Computed values

| crystal | space group | system | experiment | functional | remark | theoretical band gap [eV] |
|---|---|---|---|---|---|---|
| CoSe (cobalt(II) selenide) | #87 | - | - | HSE12 | - | 0.00 |
| SnS2 (tin disulfide) | #14 | - | SnS2 (CdI2 type, P-3m1): band gap = 2.22 eV (single crystal, 300 K, indirect, allowed transitions, optical absorption) | PBEsol+D3(BJ) | - | 1.88 |
| HfSe3 (hafnium triselenide) | #11 | - | optical gap = 1.02 eV (ZrSe3 type, diffuse reflectance spectroscopy) | HSE06+D3(BJ) | - | 1.02 |
| VW | R-3m | - | - | hybrid DFT (HSE06) | - | 0.00 |
| Sr2Nb2O7 | Cmc21 | -3% biaxial strain in the (001) plane | unstrained Sr2Nb2O7 ((110) layered perovskite, Cmc21): band gap = 4.1 eV | DFT (PBEsol) | doubtful: the cell isn't fully relaxed | 2.97 |
| Ca2V3O8 | #12 | +0.75% equibiaxial strain in (001) | - | HISS | - | 3.76 |
| TiSiO4 (titanium orthosilicate) | #88 | uniaxial strain ε = +3% along [110] | - | hybrid DFT (HSE06) | - | 4.01 |
| Mg5CdS2Se4 | #1 | - | - | revM11 | - | 8.10 |
| NpCl4 (neptunium tetrachloride) | #141 | - | - | hybrid DFT (HSE06) | doubtful | 2.43 |
| CaIn2O4 (calcium indate) | #139 | - | CaIn2O4 (orthorhombic, Pnma): band gap = 3.88 eV (powder, diffuse reflectance) | HSE06+D3(BJ) | - | 1.94 |
| Ca2In | #139 | - | - | optB88-vdW | - | 0.00 |
| C6H4Br2O2S | Pc | +1% biaxial strain in the (001) plane | - | HSE06+D3(BJ) | - | 4.07 |
| V2CoIrSi2 | #115 | uniaxial strain ε = +1% along [110] | - | hybrid DFT (HSE06) | - | 1.21 |
| Cu2HgSiO4 | #31 | uniaxial strain ε = -0.75% along [010] | - | hybrid DFT (HSE06) | - | 0.24 |
| LuN2 | Fm-3m | on the lattice of NpN2 | - | DFT (r2SCAN) | - | 0.00 |
| TaZn7 | Fm-3m | - | - | WC | - | 0.00 |